Calculated properties

As measured, unstrained ScGe2 (Cmcm) has a band gap of 0 eV (a metal, no gap). Calculations on ScGe2 (space group Cmcm) (-2.4% biaxial strain in the (001) plane, other dimensions held) with HISS yield a calculated band gap of 0.00 eV.